DFT results

formula; symmetry; case; theory; result; measured
TeO2; P4_2/mnm; -; hybrid DFT (HSE06); calculated Eg^dir 1.08 eV; TeO2 (alpha-TeO2 (paratellurite), P41212): smallest direct gap = 3.79 eV (powder, diffuse reflectance spectroscopy)
ReSnCl6; P-31c; -; hybrid DFT (HSE06); calculated Eg^dir 2.22 eV; -
LiYF4; I41/a; -; hybrid DFT (HSE06); calculated Eg^dir 10.34 eV; optical gap = 10.5 eV (host band transition energy)
Mg3O2(SeO3); P-1; -; r2SCAN+rVV10; calculated Eg^dir 4.61 eV; -
Cs3NaAu4; I-43m; -; hybrid DFT (HSE06); "calculated Eg^dir 1.97 eV; bandgap calculated with spin–orbit coupling (SOC) 1.88 eV"; -
IrMg3O6; R3; -; hybrid DFT (HSE06); calculated Eg^dir 2.03 eV; -
ScB3S6; P321; -; r2SCAN+rVV10; calculated Eg^dir 2.46 eV; -
C2NF3; P2_1/c; -; HSE06+D3; "calculated Eg^dir 8.78 eV; ρ_calc 1.67 g/cm3; energy above the lowest-energy combination of other phases 358 meV/atom"; -
Pb2K2O3; I2_13; -; hybrid DFT (HSE06); calculated Eg^dir 2.36 eV; -
MoFeCsO5; P2_12_12_1; -; hybrid DFT (HSE06); calculated Eg^dir 4.17 eV; -
BiGaO3; P21/m; -; hybrid DFT (HSE06); calculated Eg^dir 4.10 eV; -
Cs4(CN)Cl3; Aem2; -; hybrid DFT (HSE06); calculated Eg^dir 6.20 eV; -
MgRu2Se5; Cmc21; -; r2SCAN+rVV10; calculated Eg^dir 0.85 eV; -
Nb2O9Se2; R32; spin-restricted; r2SCAN+rVV10; calculated Eg^dir 3.17 eV; -
K8Sr2W4ReO24As; P1; spin-restricted; hybrid DFT (HSE06); "calculated Eg^dir 3.92 eV; ρ_calc 3.91 g/cm3"; -
Rb4NaGeO3N2H3; P-1; -; hybrid DFT (HSE06); calculated Eg^dir 3.14 eV; -
čejkaite (Na4UO11C3); Cc; -; hybrid DFT (HSE06); "calculated Eg^dir 4.41 eV; ρ_calc 3.69 g/cm3; energy above the lowest-energy combination of other phases -53 meV/atom"; Na4UO11C3 (čejkaite): density = 3.766 g/cm³ (X-ray density)
U2RbO6; P4mm; -; r2SCAN+U; calculated Eg^dir 1.55 eV; -
ZrTiO4; Pca21; -; hybrid DFT (HSE06); calculated Eg^dir 4.64 eV; ZrTiO4 (alloy, Pbcn): band gap = 3.65 eV (diffuse reflectance at room temperature)
Ni2La3O7-2222; Cmcm; -; hybrid DFT (HSE06); "calculated Eg^dir 1.99 eV; ρ_calc 7.11 g/cm3; energy above the lowest-energy combination of other phases 14 meV/atom"; -
CuZnMnGaO4; I-4; -; HSEsol; "calculated Eg^dir 0.68 eV; ρ_calc 5.56 g/cm3; energy above the lowest-energy combination of other phases 154 meV/atom"; -
Ga2BaGeSe6; P3_2; spin-restricted; DFT (r2SCAN); calculated Eg^dir 2.23 eV; Ga2BaGeSe6 (R3): band gap = 2.38 eV
NaK2SbCl6; P2_1/c; -; HSEsol; "calculated Eg^dir 4.22 eV; bandgap calculated with spin–orbit coupling (SOC) 3.97 eV; ρ_calc 2.59 g/cm3; energy above the lowest-energy combination of other phases 10 meV/atom"; -
CaSO4; I-4; -; DFT (r2SCAN); calculated Eg^dir 6.70 eV; -
CNCl; Pmmn; -; hybrid DFT (HSE06); calculated Eg^dir 7.33 eV; -
RuGdBa2O5N; I4mm; -; hybrid DFT (HSE06); calculated Eg^dir 1.51 eV; -
Zn2W3O8; P63mc; -; r2SCANh; "calculated Eg^dir 2.92 eV; ρ_calc 9.40 g/cm3; energy above the lowest-energy combination of other phases -14 meV/atom"; -
Sc2GaO4; P21/c; -; DFT (r2SCAN); calculated Eg^dir 3.57 eV; -
VCu2O3; C2/m; -; r2SCAN+U; calculated Eg^dir 0.84 eV; -
Li2PO3F; Pnma; -; hybrid DFT (HSE06); "calculated Eg^dir 7.21 eV; ρ_calc 2.41 g/cm3"; -
Mg2ZnO3; R3m; -; hybrid DFT (HSE06); calculated Eg^dir 3.79 eV; -
wurtzite MnO; -; -; hybrid DFT (HSE06); "calculated Eg^dir 2.01 eV; ρ_calc 4.46 g/cm3; energy above the lowest-energy combination of other phases -106 meV/atom"; MnO (Fm-3m): density = 5.39 g/cm³ (single crystal, 298 K)